Calculated properties

AuCrO2 (R-3m), Zn substituting for Au, 25% Zn by GGA-PBE => cell length a 3.002 angstrom, lattice parameter c 18.64 angstrom, mean dopant-site bond length (CN = 2) 2.108 angstrom, volume change per atom -1.539 %
BaPtZnGa (R3m) by r²SCAN (remark: doubtful) => density of states N(E) averaged over approximately EF ± 0.4 eV 0.461 states/eV per atom
GaAlO3 (R32), Ge substitutional on Al, 1/8 substitution by GGA-PBE => energy of substitution 5.70 eV
ZrTiO4 (I-4m2) by GGA-PBEsol => E_form -3.29 eV atom⁻¹ [measured: ZrTiO4 (orthorhombic alpha-PbO2 type, disordered, Pbcn): formation enthalpy = -2015 kJ/mol (powder, 298 K, oxide-melt solution calorimetry with tabulated oxide enthalpies)]
Cu2SeSO8 (Amm2) by GGA-PBEsol => theoretical density 4.426 g/cm³, nearest-neighbor distance averaged over all atoms 1.637 angstrom, cell length a 6.480 angstrom, lattice parameter b 5.386 angstrom, lattice parameter c 7.872 angstrom, mean nearest-neighbour (NN) distance of selenium for a coordination number of 4 1.677 angstrom
SrFe2O3 (100) (Cmmm), 5.8-Å-thick slab by revPBE => net magnetization 1.11 μB per atom
Ga2PSb (100) (Pmn21), 4.1-Å-thick slab by GGA-PBEsol (remark: doubtful: it includes the strain energy of another functional's geometry) => E_surf 0.47 J m-2
MoIr (R-3m), (10-10) surface, 4.7 Å film by revPBE => E_vac − EF 4.27 eV
ferroelectric LiTaO3 (11-20) (R3c), 5.1-Å-thick slab by DFT-LDA (remark: doubtful: it includes the strain energy of another functional's geometry) => E_surf 1.49 J m-2
α-PbF2 (Pnma), (010) surface, 7.8 Å film by GGA-PBEsol => theoretical Eg (direct) 4.328 eV [measured: bulk PbF2 (cubic, Fm-3m): band gap = 5.0 eV]
WMoSi4 (Cmmm) by GGA-PBE (remark: doubtful) => density of states N(E) averaged over approximately EF ± 0.2 eV 0.083 states/eV per atom
SnGeSeTe (Pm), nanosheet, 1 ML by rev-vdW-DF2 (remark: doubtful) => cleaving energy 0.52 J m-2